Computed values

According to PBE+D3(BJ), gold(I) iodide (P42/ncm) has a lattice constant a of 4.262 Å, a lattice constant c of 13.93 Å, a density of 8.500 g/cm³, a mean distance to the nearest neighbour of 2.663 Å and a mean spacing of the layers of 6.965 Å. Measurements on it find a = 4.36 Å (AuI type, tetragonal) and a density of 8.25 g/cm³ (tetragonal).
At the GGA-PBEsol level, platinum shows a lattice constant a of 3.916 Å, a density of 21.58 g/cm³, a mean distance to the nearest neighbour of 2.769 Å and a mean distance from Pt to its 12 nearest neighbours of 2.769 Å. Experiment gives it a = 3.924 Å (fcc) and a density of 21.4 g/cm³ (fcc, 293 K).
According to PBE+D3(BJ), phosphorus substituting for selenium (P_Se) (site 2 of 3) in GaIn3Se3S (P3m1) (1 in 12) has a lattice constant a of 3.952 Å, a lattice constant c of 15.94 Å, a mean distance from the doped site to its 3 nearest neighbours of 2.498 Å and a change in volume per atom of -1.349 %.
According to r2SCAN+D3(BJ), lead substituting for gallium (Pb_Ga) in GaInSeTe (R3m) (14.3% Pb) has a lattice constant a of 4.127 Å, a lattice constant c of 24.67 Å, a mean distance from the doped site to its 4 nearest neighbours of 2.979 Å and a change in volume per atom of 1.868 %.
According to GGA-PBEsol, a slab model of the (100) surface of tin dioxide (about 11 Å thick) has a lattice constant a of 3.191 Å, a lattice constant b of 10.66 Å, a mean distance to the nearest neighbour of 2.042 Å and a height between the outermost atoms of 10.42 Å.
At the GGA-PBEsol level, tungsten substituting for rhenium (W_Re) in ReTi2B2 (P4/mbm) (1 in 6) shows a lattice constant a of 5.917 Å, a lattice constant c of 3.139 Å, a mean distance from the doped site to its 12 nearest neighbours of 2.592 Å and a change in volume per atom of 0.521 %.
At the GGA-PBE level, oxygen substituting for fluorine (O_F) in InHF2 (P4/mmm) (25% O) shows a lattice constant a of 4.281 Å, a lattice constant c of 3.742 Å, a mean distance from the doped site to its 2 nearest neighbours of 2.138 Å and a change in volume per atom of 1.511 %.
At the GGA-PBEsol level, Ti3Se4 (P63/m) shows a lattice constant a of 9.792 Å and a lattice constant c of 3.497 Å.